Q: What does GLLB-SC give for willemite-II Si3N4 (I-43d)?
A: The calculated VBM–CBM gap is 6.8 eV.
In experiments on Si3N4 (amorphous), the band gap is 5.0 eV (stoichiometric).

Q: What does LDA give for K (R-3m, No. 166)?
A: The density of states within about 0.2 eV of the Fermi energy is 0.804 states/eV per atom.

Q: What does PBE+D3(BJ) give for Cl6HfPt (P312, No. 149) (P = 3 GPa)?
A: The V/N is 21 A^3/atom.

Q: What does PET-MAD-S 1.6 (machine-learned potential) give for InGaN2 (P3m1) (-1.5% uniaxial strain along [1-100])?
A: The E_strain is 2.005 meV atom⁻¹ and the uniaxial stress (+ tensile, − compressive) is -3.076 GPa.

Q: What does LDA give for AlBN2 (Pmm2) (at 3 GPa)?
A: The electron band mass is 0.47 m₀.

Task: estimate the HSE06@PBE result for ordered SnPbS0.5Se1.5 (Pm, No. 6).
Answer: calculated VBM–CBM gap 1.1 eV

Task: estimate the PET-OMAD-S (machine-learned potential) result for hcp Ag (P63/mmc) (-3.6% biaxial strain in the (0001) plane).
Answer: minimum optical phonon frequency ω_min at the Γ point (imaginary modes negative) 62.95 1/cm

Q: What does PET-OMAD-S (machine-learned potential) give for wurtzite SeZn?
A: The K_0 is 64 GPa.
Experiment gives SeZn (F-43m) a bulk modulus of 64.57 GPa.

Task: estimate the PBEsol result for α-quartz-type BeF2 (ε_biax = +1.5% in the (0001) plane, all other strains zero).
Answer: E_strain -0.126 meV atom⁻¹ and average of the two in-plane principal stresses (tension taken as positive) 0.683 GPa

Q: What does PBE give for O6ScSr2Ta (Pmm2, No. 25) (under uniaxial strain of +1.5% in the [100] direction) (remark: doubtful)?
A: The longest center-to-vertex distance in the Ta coordination polyhedron is 2.069 Å.

Q: What does PBEsol give for Fe3O6Se (R3, No. 146) (in the unit cell of Fe3SO6)?
A: The largest atomic spin magnetic moment is 3.602 μ_B.

Q: What does PBEsol give for zinc-blende CdTe (F-43m)?
A: The V/N is 34 A^3/atom.
Measurements on it find a volume of 34.01 Å³/atom (diffraction).